| compound | space group | measured | functional | remark | result |
|---|---|---|---|---|---|
| TmSm₃O₆ | Ia3̄, No. 206 | - | HSE06 | 4f levels left out | theoretical E_g (direct) 5.09 eV; theoretical band gap with SOC 5.04 eV |
| Ca3MgSn2O8 | C2/c | - | HSE06 | - | theoretical E_g (direct) 3.57 eV |
| InS | P6₃/mmc, No. 194 | InS (orthorhombic, Pnnm): density 5.2 g/cm³ (298 K); InS (β, orthorhombic): smallest direct gap 2.58 eV; InS (β, orthorhombic, Pnnm): band gap 2.07 eV (indirect) | HSE06+D3 | - | theoretical E_g (direct) 1.70 eV; theoretical band gap with SOC 1.70 eV; D_calc 4.80 g/cm^3; formation energy with respect to competing phases 29 meV/atom |
| InLiS₂ | Pna2₁, No. 33 | band gap 3.56 eV (298 K), band gap 3.54 eV (single crystal) | HSE06 | - | theoretical E_g (direct) 3.36 eV; theoretical band gap with SOC 3.33 eV |
| Ta₂MgBa₃O₉ | P3̄m1, No. 164 | - | HSE06 | - | theoretical E_g (direct) 5.06 eV; theoretical band gap with SOC 4.81 eV |
| cubic TiBaO₃ | Pm3̄m, No. 221 | band gap 3.41 eV (thermal gap from high-temperature equilibrium conductivity (above 600 C), conductivity minimum vs PO2) | r2SCAN+U+rVV10 | - | theoretical E_g (direct) 2.46 eV |
| chalcopyrite CdGeP₂ | I4̄2d, No. 122 | band gap 1.8 eV (chalcopyrite, 298 K), density 4.48 g/cm³ (chalcopyrite) | r2SCANh | - | theoretical E_g (direct) 1.79 eV; D_calc 4.59 g/cm^3; formation energy with respect to competing phases -19 meV/atom |
| ZnCd₂Te₂Se | Cmc2₁, No. 36 | - | HSE06 | - | theoretical E_g (direct) 1.75 eV; theoretical band gap with SOC 1.52 eV |
| Ti₃La₄O₁₂ | R3̄, No. 148 | optical gap 3.9 eV (at an unstated temperature, from a diffuse-reflectance Tauc plot, on a powder) | HSEsol | - | theoretical E_g (direct) 4.60 eV; D_calc 6.55 g/cm^3; formation energy with respect to competing phases 7 meV/atom |
| CdMgSe₂ | P4̄m2, No. 115 | - | HSE06 | - | theoretical E_g (direct) 2.50 eV; theoretical band gap with SOC 2.37 eV |
| Li2CaGeO4 | I-42m | - | HSE06+D3 | - | theoretical E_g (direct) 6.48 eV; theoretical band gap with SOC 6.41 eV; D_calc 3.81 g/cm^3; formation energy with respect to competing phases -21 meV/atom |
| Ag₃SbS₄ | Pmn2₁, No. 31 | - | HSE06 | - | theoretical E_g (direct) 1.19 eV; theoretical band gap with SOC 1.18 eV |
| Ta₂BaK₂O₇ | I4/mmm, No. 139 | - | HSE06 | - | theoretical E_g (direct) 3.94 eV |
| SrAs₂O₆ | P3̄1m, No. 162 | - | HSE06 | - | theoretical E_g (direct) 5.87 eV; theoretical band gap with SOC 5.60 eV |
| Zr2SnO6 | C2/m | - | PBE0 | - | theoretical E_g (direct) 5.57 eV; D_calc 6.40 g/cm^3; formation energy with respect to competing phases 86 meV/atom |
| Ca₃SiO₄Cl₂ | P2₁/c, No. 14 | - | r²SCAN | - | theoretical E_g (direct) 5.12 eV |